Computed values

PBEsol run on vacancy-ordered double perovskite Cs2SnCl6 finished: volume = 30.6 A^3/atom [measured: volume = 30.78 Å³/atom (diffraction)]
HSE06 run on HfTi2GeO8 (Cmmm) finished: calculated energy band gap = 3.45 eV